DFT results

[DFT (PBEsol)] HgZnSeTe (space group #25): mean atomic volume = 28.3 Å³ per atom
[DFT (PBE)] Fe3Co (space group #123): mean atomic volume = 11.5 Å³ per atom
[SevenNet-l3i5 (machine-learned potential)] GdGa2AlO6 (space group #8): mean atomic volume = 12.3 Å³ per atom
[rev-vdW-DF2] MoNbTe4 (space group #187): mean atomic volume = 25.9 Å³ per atom
[DFT (PBE)] TiSn3O8 (space group #71), under uniaxial strain of -4.5% in the [100] direction: mean atomic volume = 11.9 Å³ per atom
[DFT (PBEsol)] Sn5Ge (space group #22), -3% (001) biaxial strain: mean atomic volume = 24.6 Å³ per atom
[PET-OMat-S (machine-learned potential)] rutile GeO2 (space group #136), under uniaxial strain of +0.75% in the [110] direction: mean atomic volume = 9.8 Å³ per atom; vs observed: unstrained GeO2 (P42/mnm): volume 9.23 Å³/atom (diffraction)
[vdW-DF-cx] ZrV (space group #65) (remark: not the ground state): mean atomic volume = 17.5 Å³ per atom
[DFT (PBE)] TiCo6Sn3Si3 (space group P3m1): mean atomic volume = 13.9 Å³ per atom
[Vashishta (force field)] zinc-blende InP, under uniaxial strain of -2% in the [111] direction: mean atomic volume = 25.0 Å³ per atom; vs observed: unstrained InP (F-43m): volume 25.27 Å³/atom (diffraction)
[r2SCAN meta-GGA] C15 KBi2: mean atomic volume = 36.2 Å³ per atom
[MACE-MPA-0 (machine-learned potential)] VTa (space group #65): mean atomic volume = 16.0 Å³ per atom
[DFT (PBEsol)] Sb2FeGaO6 (space group #146), -2% (0001) biaxial strain: mean atomic volume = 12.0 Å³ per atom
[r2SCAN meta-GGA] θ-Al2O3: mean atomic volume = 9.4 Å³ per atom; vs observed: volume 9.37 Å³/atom (diffraction)
[DFT (PBEsol)] ThGa (space group #62), under uniaxial strain of +1.5% in the [001] direction: mean atomic volume = 24.8 Å³ per atom; vs observed: unstrained ThGa (Pnma): volume 25.58 Å³/atom (diffraction)
[PET-OMat-S+D3(BJ) (machine-learned potential)] Mg7SeTe6 (space group #166): mean atomic volume = 24.6 Å³ per atom
[DFT (PBE)] HfCrAl (space group #6): mean atomic volume = 16.2 Å³ per atom
[DFT (PBEsol)] fluorite-type ScH2 (space group #225): mean atomic volume = 8.8 Å³ per atom; vs observed: volume 9.12 Å³/atom (diffraction)
[SevenNet-0 (machine-learned potential)] RuCo2Ni2Si10 (space group I4mm), -0.75% biaxial strain in the (001) plane: mean atomic volume = 13.5 Å³ per atom
[DFT (PBE)] θ-TaN (space group #187): mean atomic volume = 10.9 Å³ per atom; vs observed: volume 10.78 Å³/atom (diffraction)
[SevenNet-l3i5+D3(BJ) (machine-learned potential)] LaLuAl2O6 (space group #155): mean atomic volume = 10.4 Å³ per atom
[DFT-LDA] Ga3Al5As8 (space group #156), -2.4% (11-20) biaxial strain: mean atomic volume = 21.6 Å³ per atom
[DFT (PBE)] Pb3Sn2Se2Te3 (space group I4mm), -3% uniaxial strain along [110]: mean atomic volume = 32.0 Å³ per atom
[r2SCAN meta-GGA] Sr2N (space group #166): mean atomic volume = 29.8 Å³ per atom
[PBE+rVV10L] MoSeTe (space group #164): mean atomic volume = 23.1 Å³ per atom
[MS2] InGaAsSb (space group Pmm2): mean atomic volume = 28.3 Å³ per atom
[GFN1-xTB (tight binding)] In3Ga2AsN6 (space group #156): mean atomic volume = 15.1 Å³ per atom
[DFT (PBEsol)] CaCd2P2 (space group #164), under uniaxial strain of -1.6% in the [11-20] direction: mean atomic volume = 21.5 Å³ per atom; vs observed: unstrained CaCd2P2 (P-3m1): volume 22.28 Å³/atom (diffraction)
[DFT (PBEsol)] TaNbSiGe (space group Pmm2): mean atomic volume = 16.1 Å³ per atom
[PET-OMAD-S (machine-learned potential)] MnP-type NiSi, +2% (001) biaxial strain: mean atomic volume = 12.0 Å³ per atom; vs observed: unstrained NiSi (Pnma): volume 12.10 Å³/atom (diffraction)
[r²SCAN+rVV10] NbSiCSn (space group #160): mean atomic volume = 16.7 Å³ per atom
[r2SCAN meta-GGA] In3AlP2As2 (space group C2): mean atomic volume = 25.5 Å³ per atom